Calculated properties

ordered Ga1.5Al0.5O3 (R-3, #148)
functional: DFT-r2SCAN
lattice thermal conductivity along a at 300 K by the Boltzmann equation in r2SCAN: 11.49 W/(m K)
lattice thermal conductivity along b at 300 K by the Boltzmann equation in r2SCAN: 11.49 W/(m K)
lattice thermal conductivity along c at 300 K by the Boltzmann equation in r2SCAN: 14.32 W/(m K)
free path beyond which half of the heat is carried at 300 K by the Boltzmann equation in r2SCAN: 83.2 nm
mean lattice thermal conductivity with one isotope of each element at 300 K by the Boltzmann equation in r2SCAN: 12.51 W/(m K)
share of the heat-carrying phonons' scattering that is by four-phonon collisions at 300 K by the Boltzmann equation in r2SCAN: 5.0 %

La3AlTe6 (Cmc21)
functional: r2SCAN+rVV10
lattice thermal conductivity along a at 300 K by the Boltzmann equation in r2SCAN: 1.65 W/(m K)
lattice thermal conductivity along b at 300 K by the Boltzmann equation in r2SCAN: 1.36 W/(m K)
lattice thermal conductivity along c at 300 K by the Boltzmann equation in r2SCAN: 1.56 W/(m K)
free path beyond which half of the heat is carried at 300 K by the Boltzmann equation in r2SCAN: 53.9 nm
mean lattice thermal conductivity with one isotope of each element at 300 K by the Boltzmann equation in r2SCAN: 1.53 W/(m K)
share of the heat-carrying phonons' scattering that is by four-phonon collisions at 300 K by the Boltzmann equation in r2SCAN: 5.1 %

Cu2ZnGeTeS3 (Cm, #8)
functional: DFT-r2SCAN
lattice thermal conductivity along a at 300 K by the Boltzmann equation in r2SCAN: 7.53 W/(m K)
lattice thermal conductivity along b at 300 K by the Boltzmann equation in r2SCAN: 6.05 W/(m K)
lattice thermal conductivity along c at 300 K by the Boltzmann equation in r2SCAN: 6.86 W/(m K)
free path beyond which half of the heat is carried at 300 K by the Boltzmann equation in r2SCAN: 131.6 nm
mean lattice thermal conductivity with one isotope of each element at 300 K by the Boltzmann equation in r2SCAN: 6.79 W/(m K)
share of the heat-carrying phonons' scattering that is by four-phonon collisions at 300 K by the Boltzmann equation in r2SCAN: 13.5 %

orthorhombic ZnGeN2
functional: DFT-r2SCAN
lattice thermal conductivity along a at 300 K by the Boltzmann equation in r2SCAN: 62.34 W/(m K)
lattice thermal conductivity along b at 300 K by the Boltzmann equation in r2SCAN: 64.04 W/(m K)
lattice thermal conductivity along c at 300 K by the Boltzmann equation in r2SCAN: 68.51 W/(m K)
free path beyond which half of the heat is carried at 300 K by the Boltzmann equation in r2SCAN: 461.6 nm
mean lattice thermal conductivity with one isotope of each element at 300 K by the Boltzmann equation in r2SCAN: 70.06 W/(m K)
share of the heat-carrying phonons' scattering that is by four-phonon collisions at 300 K by the Boltzmann equation in r2SCAN: 3.9 %

Al2Ge2O7 (C2/c, #15)
functional: DFT-r2SCAN
lattice thermal conductivity along a at 300 K by the Boltzmann equation in r2SCAN: 12.02 W/(m K)
lattice thermal conductivity along b at 300 K by the Boltzmann equation in r2SCAN: 12.14 W/(m K)
lattice thermal conductivity along c at 300 K by the Boltzmann equation in r2SCAN: 11.82 W/(m K)
free path beyond which half of the heat is carried at 300 K by the Boltzmann equation in r2SCAN: 118.1 nm
mean lattice thermal conductivity with one isotope of each element at 300 K by the Boltzmann equation in r2SCAN: 12.22 W/(m K)
share of the heat-carrying phonons' scattering that is by four-phonon collisions at 300 K by the Boltzmann equation in r2SCAN: 10.3 %

Cu6Zn3Sn3Se4S8 (Cm, #8)
functional: DFT-r2SCAN
lattice thermal conductivity along a at 300 K by the Boltzmann equation in r2SCAN: 7.68 W/(m K)
lattice thermal conductivity along b at 300 K by the Boltzmann equation in r2SCAN: 6.74 W/(m K)
lattice thermal conductivity along c at 300 K by the Boltzmann equation in r2SCAN: 6.04 W/(m K)
free path beyond which half of the heat is carried at 300 K by the Boltzmann equation in r2SCAN: 232.8 nm
mean lattice thermal conductivity with one isotope of each element at 300 K by the Boltzmann equation in r2SCAN: 6.86 W/(m K)
share of the heat-carrying phonons' scattering that is by four-phonon collisions in r2SCAN at 300 K: 16.6 %

Ca2GeO4 (Imma)
functional: DFT-r2SCAN
lattice thermal conductivity along a at 300 K by the Boltzmann equation in r2SCAN: 9.11 W/(m K)
lattice thermal conductivity along b at 300 K by the Boltzmann equation in r2SCAN: 6.70 W/(m K)
lattice thermal conductivity along c at 300 K by the Boltzmann equation in r2SCAN: 6.79 W/(m K)
free path beyond which half of the heat is carried at 300 K by the Boltzmann equation in r2SCAN: 50.7 nm
mean lattice thermal conductivity with one isotope of each element at 300 K by the Boltzmann equation in r2SCAN: 7.60 W/(m K)
share of the heat-carrying phonons' scattering that is by four-phonon collisions at 300 K by the Boltzmann equation in r2SCAN: 3.3 %
observed: Ca2GeO4 (cunyite, Pnma): thermal conductivity = 0.03 W/(cm K), or 3 W/(m K) (298 K, Cr4+-doped laser crystal)

ordered ZnTe0.5Se0.5 (P3m1, #156)
functional: r2SCAN+rVV10
lattice thermal conductivity along a at 300 K by the Boltzmann equation in r2SCAN: 11.68 W/(m K)
lattice thermal conductivity along b at 300 K by the Boltzmann equation in r2SCAN: 11.68 W/(m K)
lattice thermal conductivity along c at 300 K by the Boltzmann equation in r2SCAN: 10.64 W/(m K)
free path beyond which half of the heat is carried at 300 K by the Boltzmann equation in r2SCAN: 87.3 nm
mean lattice thermal conductivity with one isotope of each element at 300 K by the Boltzmann equation in r2SCAN: 11.89 W/(m K)
share of the heat-carrying phonons' scattering that is by four-phonon collisions at 300 K by the Boltzmann equation in r2SCAN: 18.1 %

rock-salt SrTe (Fm-3m, #225)
functional: r2SCAN+rVV10
lattice thermal conductivity along a at 300 K by the Boltzmann equation in r2SCAN: 11.19 W/(m K)
lattice thermal conductivity along b at 300 K by the Boltzmann equation in r2SCAN: 11.19 W/(m K)
lattice thermal conductivity along c at 300 K by the Boltzmann equation in r2SCAN: 11.19 W/(m K)
free path beyond which half of the heat is carried at 300 K by the Boltzmann equation in r2SCAN: 33.8 nm
mean lattice thermal conductivity with one isotope of each element at 300 K by the Boltzmann equation in r2SCAN: 11.64 W/(m K)
share of the heat-carrying phonons' scattering that is by four-phonon collisions at 300 K by the Boltzmann equation in r2SCAN: 16.2 %

TlBS2 (R-3m, #166)
functional: r2SCAN+rVV10
lattice thermal conductivity along a at 300 K by the Boltzmann equation in r2SCAN: 1.36 W/(m K)
lattice thermal conductivity along b at 300 K by the Boltzmann equation in r2SCAN: 1.36 W/(m K)
lattice thermal conductivity along c at 300 K by the Boltzmann equation in r2SCAN: 0.46 W/(m K)
free path beyond which half of the heat is carried at 300 K by the Boltzmann equation in r2SCAN: 5.8 nm
mean lattice thermal conductivity with one isotope of each element at 300 K by the Boltzmann equation in r2SCAN: 1.08 W/(m K)
share of the heat-carrying phonons' scattering that is by four-phonon collisions at 300 K by the Boltzmann equation in r2SCAN: 17.0 %

Cd3BeTe4 (P-43m, #215)
functional: DFT-r2SCAN
lattice thermal conductivity along a at 300 K by the Boltzmann equation in r2SCAN: 4.69 W/(m K)
lattice thermal conductivity along b at 300 K by the Boltzmann equation in r2SCAN: 4.69 W/(m K)
lattice thermal conductivity along c at 300 K by the Boltzmann equation in r2SCAN: 4.69 W/(m K)
free path beyond which half of the heat is carried at 300 K by the Boltzmann equation in r2SCAN: 77.1 nm
mean lattice thermal conductivity with one isotope of each element at 300 K by the Boltzmann equation in r2SCAN: 4.80 W/(m K)
share of the heat-carrying phonons' scattering that is by four-phonon collisions at 300 K by the Boltzmann equation in r2SCAN: 21.1 %

LiSi2N3 (Cmc21, #36)
functional: DFT-r2SCAN
lattice thermal conductivity along a at 300 K by the Boltzmann equation in r2SCAN: 50.35 W/(m K)
lattice thermal conductivity along b at 300 K by the Boltzmann equation in r2SCAN: 70.00 W/(m K)
lattice thermal conductivity along c at 300 K by the Boltzmann equation in r2SCAN: 66.65 W/(m K)
free path beyond which half of the heat is carried at 300 K by the Boltzmann equation in r2SCAN: 138.7 nm
mean lattice thermal conductivity with one isotope of each element at 300 K by the Boltzmann equation in r2SCAN: 65.44 W/(m K)
share of the heat-carrying phonons' scattering that is by four-phonon collisions at 300 K by the Boltzmann equation in r2SCAN: 6.9 %

delafossite CuScO2 (R-3m)
functional: DFT-r2SCAN
lattice thermal conductivity along a at 300 K by the Boltzmann equation in r2SCAN: 19.47 W/(m K)
lattice thermal conductivity along b at 300 K by the Boltzmann equation in r2SCAN: 19.47 W/(m K)
lattice thermal conductivity along c at 300 K by the Boltzmann equation in r2SCAN: 29.78 W/(m K)
free path beyond which half of the heat is carried at 300 K by the Boltzmann equation in r2SCAN: 85.9 nm
mean lattice thermal conductivity with one isotope of each element at 300 K by the Boltzmann equation in r2SCAN: 23.38 W/(m K)
share of the heat-carrying phonons' scattering that is by four-phonon collisions at 300 K by the Boltzmann equation in r2SCAN: 17.3 %

In2BiAs (I-42d, #122)
functional: r2SCAN+rVV10
remark: without scattering by electrons
lattice thermal conductivity along a at 300 K by the Boltzmann equation in r2SCAN: 4.72 W/(m K)
lattice thermal conductivity along b at 300 K by the Boltzmann equation in r2SCAN: 4.72 W/(m K)
lattice thermal conductivity along c at 300 K by the Boltzmann equation in r2SCAN: 4.71 W/(m K)
mean lattice thermal conductivity with one isotope of each element at 300 K by the Boltzmann equation in r2SCAN: 4.72 W/(m K)
lattice thermal conductivity in its best direction at 300 K by the Boltzmann equation in r2SCAN: 4.72 W/(m K)

Zn2PI (I-42d, #122)
functional: DFT-r2SCAN
lattice thermal conductivity along a at 300 K by the Boltzmann equation in r2SCAN: 1.07 W/(m K)
lattice thermal conductivity along b at 300 K by the Boltzmann equation in r2SCAN: 1.07 W/(m K)
lattice thermal conductivity along c at 300 K by the Boltzmann equation in r2SCAN: 1.15 W/(m K)
free path beyond which half of the heat is carried at 300 K by the Boltzmann equation in r2SCAN: 7.1 nm
mean lattice thermal conductivity with one isotope of each element at 300 K by the Boltzmann equation in r2SCAN: 1.10 W/(m K)
share of the heat-carrying phonons' scattering that is by four-phonon collisions at 300 K by the Boltzmann equation in r2SCAN: 26.8 %

Ag2BeSnSe4 (I-42m, #121)
functional: DFT-r2SCAN
lattice thermal conductivity along a at 300 K by the Boltzmann equation in r2SCAN: 1.18 W/(m K)
lattice thermal conductivity along b at 300 K by the Boltzmann equation in r2SCAN: 1.18 W/(m K)
lattice thermal conductivity along c at 300 K by the Boltzmann equation in r2SCAN: 0.83 W/(m K)
free path beyond which half of the heat is carried at 300 K by the Boltzmann equation in r2SCAN: 9.8 nm
mean lattice thermal conductivity with one isotope of each element at 300 K by the Boltzmann equation in r2SCAN: 1.07 W/(m K)
share of the heat-carrying phonons' scattering that is by four-phonon collisions at 300 K by the Boltzmann equation in r2SCAN: 29.1 %

Lu2Si2O7 (C2/m, #12)
functional: DFT-r2SCAN
lattice thermal conductivity along a at 300 K by the Boltzmann equation in r2SCAN: 11.00 W/(m K)
lattice thermal conductivity along b at 300 K by the Boltzmann equation in r2SCAN: 7.07 W/(m K)
lattice thermal conductivity along c at 300 K by the Boltzmann equation in r2SCAN: 9.37 W/(m K)
free path beyond which half of the heat is carried at 300 K by the Boltzmann equation in r2SCAN: 69.4 nm
mean lattice thermal conductivity with one isotope of each element at 300 K by the Boltzmann equation in r2SCAN: 9.23 W/(m K)
share of the heat-carrying phonons' scattering that is by four-phonon collisions at 300 K by the Boltzmann equation in r2SCAN: 11.0 %
observed: thermal conductivity = 8.7 W/(m K) (polycrystal, 295 K, steady-state thermoreflectance), thermal conductivity = 4.4 W/(m K) (295 K)

Sr3Ga2As4 (C2/c)
functional: DFT-r2SCAN
lattice thermal conductivity along a at 300 K by the Boltzmann equation in r2SCAN: 1.55 W/(m K)
lattice thermal conductivity along b at 300 K by the Boltzmann equation in r2SCAN: 1.70 W/(m K)
lattice thermal conductivity along c at 300 K by the Boltzmann equation in r2SCAN: 1.35 W/(m K)
free path beyond which half of the heat is carried at 300 K by the Boltzmann equation in r2SCAN: 29.9 nm
mean lattice thermal conductivity with one isotope of each element at 300 K by the Boltzmann equation in r2SCAN: 1.54 W/(m K)
share of the heat-carrying phonons' scattering that is by four-phonon collisions at 300 K by the Boltzmann equation in r2SCAN: 10.4 %

MgGa2SiN4 (I-42m)
functional: DFT-r2SCAN
lattice thermal conductivity along a at 300 K by the Boltzmann equation in r2SCAN: 89.00 W/(m K)
lattice thermal conductivity along b at 300 K by the Boltzmann equation in r2SCAN: 89.00 W/(m K)
lattice thermal conductivity along c at 300 K by the Boltzmann equation in r2SCAN: 80.92 W/(m K)
free path beyond which half of the heat is carried at 300 K by the Boltzmann equation in r2SCAN: 296.7 nm
mean lattice thermal conductivity with one isotope of each element at 300 K by the Boltzmann equation in r2SCAN: 92.22 W/(m K)
share of the heat-carrying phonons' scattering that is by four-phonon collisions at 300 K by the Boltzmann equation in r2SCAN: 2.0 %

Zn2SiTe4 (I-42m, #121)
functional: DFT-r2SCAN
lattice thermal conductivity along a at 300 K by the Boltzmann equation in r2SCAN: 4.67 W/(m K)
lattice thermal conductivity along b at 300 K by the Boltzmann equation in r2SCAN: 4.67 W/(m K)
lattice thermal conductivity along c at 300 K by the Boltzmann equation in r2SCAN: 6.91 W/(m K)
free path beyond which half of the heat is carried at 300 K by the Boltzmann equation in r2SCAN: 113.5 nm
mean lattice thermal conductivity with one isotope of each element at 300 K by the Boltzmann equation in r2SCAN: 5.55 W/(m K)
share of the heat-carrying phonons' scattering that is by four-phonon collisions at 300 K by the Boltzmann equation in r2SCAN: 9.6 %

PbSiTe2 (Pm, #6)
functional: r2SCAN+rVV10
lattice thermal conductivity along a at 300 K by the Boltzmann equation in r2SCAN: 1.40 W/(m K)
lattice thermal conductivity along b at 300 K by the Boltzmann equation in r2SCAN: 2.19 W/(m K)
lattice thermal conductivity along c at 300 K by the Boltzmann equation in r2SCAN: 0.97 W/(m K)
free path beyond which half of the heat is carried at 300 K by the Boltzmann equation in r2SCAN: 10.0 nm
mean lattice thermal conductivity with one isotope of each element at 300 K by the Boltzmann equation in r2SCAN: 1.53 W/(m K)
share of the heat-carrying phonons' scattering that is by four-phonon collisions at 300 K by the Boltzmann equation in r2SCAN: 11.7 %

BaGeTeO6 (P312, #149)
functional: DFT-r2SCAN
lattice thermal conductivity along a at 300 K by the Boltzmann equation in r2SCAN: 10.10 W/(m K)
lattice thermal conductivity along b at 300 K by the Boltzmann equation in r2SCAN: 10.10 W/(m K)
lattice thermal conductivity along c at 300 K by the Boltzmann equation in r2SCAN: 4.61 W/(m K)
free path beyond which half of the heat is carried at 300 K by the Boltzmann equation in r2SCAN: 27.9 nm
mean lattice thermal conductivity with one isotope of each element at 300 K by the Boltzmann equation in r2SCAN: 8.42 W/(m K)
share of the heat-carrying phonons' scattering that is by four-phonon collisions at 300 K by the Boltzmann equation in r2SCAN: 5.5 %

LuGaO3 (P63cm)
functional: DFT-r2SCAN
lattice thermal conductivity along a at 300 K by the Boltzmann equation in r2SCAN: 14.27 W/(m K)
lattice thermal conductivity along b at 300 K by the Boltzmann equation in r2SCAN: 14.27 W/(m K)
lattice thermal conductivity along c at 300 K by the Boltzmann equation in r2SCAN: 17.10 W/(m K)
free path beyond which half of the heat is carried at 300 K by the Boltzmann equation in r2SCAN: 140.8 nm
mean lattice thermal conductivity with one isotope of each element at 300 K by the Boltzmann equation in r2SCAN: 15.35 W/(m K)
share of the heat-carrying phonons' scattering that is by four-phonon collisions at 300 K by the Boltzmann equation in r2SCAN: 3.3 %

Ta3O2 (Aem2, #39)
functional: DFT-r2SCAN
remark: without scattering by electrons; metallic, and in good metals electrons carry most of the heat; the lattice part leaves out scattering by electrons, so may be too high
lattice thermal conductivity along a at 300 K by the Boltzmann equation in r2SCAN: 9.23 W/(m K)
lattice thermal conductivity along b at 300 K by the Boltzmann equation in r2SCAN: 7.83 W/(m K)
lattice thermal conductivity along c at 300 K by the Boltzmann equation in r2SCAN: 13.66 W/(m K)
mean lattice thermal conductivity with one isotope of each element at 300 K by the Boltzmann equation in r2SCAN: 10.24 W/(m K)
lattice thermal conductivity in its best direction at 300 K by the Boltzmann equation in r2SCAN: 13.66 W/(m K)

scheelite-type NaTcO4 (I41/a, #88)
functional: DFT-r2SCAN
lattice thermal conductivity along a at 300 K by the Boltzmann equation in r2SCAN: 0.92 W/(m K)
lattice thermal conductivity along b at 300 K by the Boltzmann equation in r2SCAN: 0.92 W/(m K)
lattice thermal conductivity along c at 300 K by the Boltzmann equation in r2SCAN: 0.81 W/(m K)
free path beyond which half of the heat is carried at 300 K by the Boltzmann equation in r2SCAN: 2.4 nm
mean lattice thermal conductivity with one isotope of each element at 300 K by the Boltzmann equation in r2SCAN: 0.89 W/(m K)
share of the heat-carrying phonons' scattering that is by four-phonon collisions at 300 K by the Boltzmann equation in r2SCAN: 23.9 %

LuTa3O9 (P21/m, #11)
functional: DFT-r2SCAN
lattice thermal conductivity along a at 300 K by the Boltzmann equation in r2SCAN: 4.75 W/(m K)
lattice thermal conductivity along b at 300 K by the Boltzmann equation in r2SCAN: 7.73 W/(m K)
lattice thermal conductivity along c at 300 K by the Boltzmann equation in r2SCAN: 4.77 W/(m K)
free path beyond which half of the heat is carried at 300 K by the Boltzmann equation in r2SCAN: 18.3 nm
mean lattice thermal conductivity with one isotope of each element at 300 K by the Boltzmann equation in r2SCAN: 5.75 W/(m K)
share of the heat-carrying phonons' scattering that is by four-phonon collisions at 300 K by the Boltzmann equation in r2SCAN: 6.4 %

AgPd2Se3 (P-3m1, #164)
functional: DFT-r2SCAN
remark: without scattering by electrons
lattice thermal conductivity along a at 300 K by the Boltzmann equation in r2SCAN: 1.42 W/(m K)
lattice thermal conductivity along b at 300 K by the Boltzmann equation in r2SCAN: 1.42 W/(m K)
lattice thermal conductivity along c at 300 K by the Boltzmann equation in r2SCAN: 0.66 W/(m K)
mean lattice thermal conductivity with one isotope of each element at 300 K by the Boltzmann equation in r2SCAN: 1.19 W/(m K)
lattice thermal conductivity in its best direction at 300 K by the Boltzmann equation in r2SCAN: 1.42 W/(m K)

SrCdCl4 (I41/a, #88)
functional: DFT-r2SCAN
lattice thermal conductivity along a at 300 K by the Boltzmann equation in r2SCAN: 0.79 W/(m K)
lattice thermal conductivity along b at 300 K by the Boltzmann equation in r2SCAN: 0.79 W/(m K)
lattice thermal conductivity along c at 300 K by the Boltzmann equation in r2SCAN: 0.69 W/(m K)
free path beyond which half of the heat is carried at 300 K by the Boltzmann equation in r2SCAN: 6.3 nm
mean lattice thermal conductivity with one isotope of each element at 300 K by the Boltzmann equation in r2SCAN: 0.76 W/(m K)
share of the heat-carrying phonons' scattering that is by four-phonon collisions at 300 K by the Boltzmann equation in r2SCAN: 21.2 %

Er4O4S3 (Amm2, #38)
functional: DFT-r2SCAN
lattice thermal conductivity along a at 300 K by the Boltzmann equation in r2SCAN: 7.73 W/(m K)
lattice thermal conductivity along b at 300 K by the Boltzmann equation in r2SCAN: 9.78 W/(m K)
lattice thermal conductivity along c at 300 K by the Boltzmann equation in r2SCAN: 3.56 W/(m K)
free path beyond which half of the heat is carried at 300 K by the Boltzmann equation in r2SCAN: 25.5 nm
mean lattice thermal conductivity with one isotope of each element at 300 K by the Boltzmann equation in r2SCAN: 7.07 W/(m K)
share of the heat-carrying phonons' scattering that is by four-phonon collisions at 300 K by the Boltzmann equation in r2SCAN: 5.9 %

Li2GeO3 (C2/c, #15)
functional: DFT-r2SCAN
lattice thermal conductivity along a at 300 K by the Boltzmann equation in r2SCAN: 7.14 W/(m K)
lattice thermal conductivity along b at 300 K by the Boltzmann equation in r2SCAN: 7.36 W/(m K)
lattice thermal conductivity along c at 300 K by the Boltzmann equation in r2SCAN: 4.45 W/(m K)
free path beyond which half of the heat is carried at 300 K by the Boltzmann equation in r2SCAN: 20.6 nm
mean lattice thermal conductivity with one isotope of each element at 300 K by the Boltzmann equation in r2SCAN: 6.37 W/(m K)
share of the heat-carrying phonons' scattering that is by four-phonon collisions at 300 K by the Boltzmann equation in r2SCAN: 13.6 %

AgGa2AsSe2 (I-4m2, #119)
functional: r2SCAN+rVV10
lattice thermal conductivity along a at 300 K by the Boltzmann equation in r2SCAN: 2.23 W/(m K)
lattice thermal conductivity along b at 300 K by the Boltzmann equation in r2SCAN: 2.23 W/(m K)
lattice thermal conductivity along c at 300 K by the Boltzmann equation in r2SCAN: 0.77 W/(m K)
free path beyond which half of the heat is carried at 300 K by the Boltzmann equation in r2SCAN: 9.7 nm
mean lattice thermal conductivity with one isotope of each element at 300 K by the Boltzmann equation in r2SCAN: 1.76 W/(m K)
share of the heat-carrying phonons' scattering that is by four-phonon collisions at 300 K by the Boltzmann equation in r2SCAN: 25.8 %

LaSiTe3 (P21/c, #14)
functional: DFT-r2SCAN
lattice thermal conductivity along a at 300 K by the Boltzmann equation in r2SCAN: 0.80 W/(m K)
lattice thermal conductivity along b at 300 K by the Boltzmann equation in r2SCAN: 0.99 W/(m K)
lattice thermal conductivity along c at 300 K by the Boltzmann equation in r2SCAN: 0.82 W/(m K)
free path beyond which half of the heat is carried at 300 K by the Boltzmann equation in r2SCAN: 20.9 nm
mean lattice thermal conductivity with one isotope of each element at 300 K by the Boltzmann equation in r2SCAN: 0.85 W/(m K)
share of the heat-carrying phonons' scattering that is by four-phonon collisions at 300 K by the Boltzmann equation in r2SCAN: 7.7 %